First-principles data

Compound	Space group	Case	Theory	Result	experiment
PtCoFe<sub>2</sub>	No. 38	-	DFT (PBE)	length of lattice vector a 7.238 Å; lattice parameter b 3.778 Å; c lattice constant 11.20 Å; mass density 11.90 g cm⁻³; mean nearest-neighbour distance 2.543 Å; smallest first-neighbour distance of cobalt 2.492 Å	-
Co<sub>9</sub>Mo	No. 187	-1.6% equibiaxial strain in (0001)	DFT (PBEsol)	length of lattice vector a 2.472 Å; c lattice constant 20.21 Å; mass density 9.723 g cm⁻³; mean nearest-neighbour distance 2.435 Å; smallest first-neighbour distance of cobalt 2.427 Å; longest Co–X distance (X = first-shell neighbor) 2.638 Å	-
β-H<sub>2</sub>NiO<sub>2</sub>	-	-	r2SCAN+rVV10	length of lattice vector a 3.113 Å; c lattice constant 4.429 Å; mass density 4.140 g cm⁻³; mean nearest-neighbour distance 1.187 Å; smallest first-neighbour distance of nickel 2.061 Å; longest Ni–X distance (X = first-shell neighbor) 2.061 Å	a = 3.131 Å (C6), density = 3.948 g/cm³ (β)
Mn2FeCo	P4/mmm	+1% uniaxial strain along [001]	DFT (PBEsol)	length of lattice vector a 2.776 Å; c lattice constant 5.649 Å; mass density 8.567 g cm⁻³; mean nearest-neighbour distance 2.413 Å; smallest first-neighbour distance of iron 2.408 Å; longest Fe–X distance (X = first-shell neighbor) 2.408 Å	-
GaInO<sub>3</sub>	No. 8	uniaxial strain ε = -3.6% along [010]	DFT (PBE)	length of lattice vector a 13.09 Å; lattice parameter b 3.154 Å; c lattice constant 6.126 Å; mass density 6.209 g cm⁻³; mean nearest-neighbour distance 1.967 Å; smallest first-neighbour distance of oxygen 1.900 Å	-
HgCdTe<sub>2</sub>	No. 156	+1.5% equibiaxial strain in (0001)	DFT (PBEsol)	length of lattice vector a 4.665 Å; c lattice constant 7.446 Å; mass density 6.723 g cm⁻³; mean nearest-neighbour distance 2.832 Å; smallest first-neighbour distance of cadmium 2.829 Å; longest Cd–X distance (X = first-shell neighbor) 2.834 Å	-
Nb<sub>2</sub>Ta<sub>2</sub>AsP<sub>3</sub>	No. 25	uniaxial strain ε = +1.2% along [100]	DFT (r2SCAN)	length of lattice vector a 3.390 Å; lattice parameter b 3.353 Å; c lattice constant 11.48 Å; mass density 9.105 g cm⁻³; mean nearest-neighbour distance 2.546 Å; smallest first-neighbour distance of tantalum 2.540 Å	-
GaIn<sub>5</sub>Te<sub>2</sub>Se<sub>4</sub>	No. 156	+2.4% equibiaxial strain in (0001)	PBE+D3(BJ)	length of lattice vector a 4.192 Å; c lattice constant 24.53 Å; mass density 5.404 g cm⁻³; mean nearest-neighbour distance 2.717 Å; smallest first-neighbour distance of gallium 2.612 Å; longest Ga–X distance (X = first-shell neighbor) 2.643 Å	-
NbTaSb<sub>2</sub>	No. 44	+1.6% equibiaxial strain in (100)	DFT (PBEsol)	length of lattice vector a 3.610 Å; lattice parameter b 3.764 Å; c lattice constant 12.28 Å; mass density 10.30 g cm⁻³; mean nearest-neighbour distance 2.778 Å; smallest first-neighbour distance of niobium 2.772 Å	-
Mo<sub>4</sub>SSe<sub>4</sub>Te<sub>3</sub>	No. 156	+2% equibiaxial strain in (0001)	PBE+D3(BJ)	length of lattice vector a 3.408 Å; c lattice constant 25.79 Å; mass density 7.132 g cm⁻³; mean nearest-neighbour distance 2.572 Å; smallest first-neighbour distance of sulfur 2.442 Å; longest S–X distance (X = first-shell neighbor) 2.442 Å	-
FeMn<sub>2</sub>B<sub>2</sub>O<sub>6</sub>	No. 58	-	PBE+U	length of lattice vector a 4.671 Å; lattice parameter b 5.682 Å; c lattice constant 8.864 Å	-
MnBaSb<sub>2</sub>	No. 139	uniaxial strain ε = +1% along [110]	DFT (PBEsol)	length of lattice vector a 4.404 Å; c lattice constant 24.00 Å; mass density 6.218 g cm⁻³; mean nearest-neighbour distance 3.000 Å; smallest first-neighbour distance of barium 3.529 Å; longest Ba–X distance (X = first-shell neighbor) 3.912 Å	unstrained MnBaSb2 (I4/mmm): a = 4.53, c = 24.34 Å (diffraction)
NbN (niobium nitride)	No. 109	-	DFT (PBE)	length of lattice vector a 2.911 Å; c lattice constant 10.33 Å; mass density 8.113 g cm⁻³; mean nearest-neighbour distance 2.224 Å; minimum distance from Nb to any other atom 2.224 Å	NbN (δ, cubic, Fm-3m): density = 8.3 g/cm³
Zn8S2Se3Te3	Pm	-3% biaxial strain in the (001) plane	DFT (PBE)	length of lattice vector a 6.923 Å; lattice parameter b 4.001 Å; c lattice constant 13.75 Å; mass density 5.262 g cm⁻³; mean nearest-neighbour distance 2.444 Å; smallest first-neighbour distance of sulfur 2.341 Å	-
NbSnPtS6	Cm	-1.6% biaxial strain in the (010) plane	PBE+D3(BJ)	length of lattice vector a 12.40 Å; lattice parameter b 3.538 Å; c lattice constant 8.251 Å; mass density 5.712 g cm⁻³; mean nearest-neighbour distance 2.429 Å; smallest first-neighbour distance of niobium 2.340 Å	-
19H-SiC	P3m1	-2.4% biaxial strain in the (0001) plane	DFT (PBE)	length of lattice vector a 3.020 Å; c lattice constant 48.33 Å; mass density 3.314 g cm⁻³; mean nearest-neighbour distance 1.861 Å; smallest first-neighbour distance of silicon 1.860 Å; longest Si–X distance (X = first-shell neighbor) 1.897 Å	unstrained SiC (19H, P3m1): a = 3.08, c = 47.85 Å; unstrained SiC (mixed 4H and 6H, P63mc): density = 3.21 g/cm³ (ceramic, sintered with 1.5 wt% C added, about 0.6 wt% O in powder)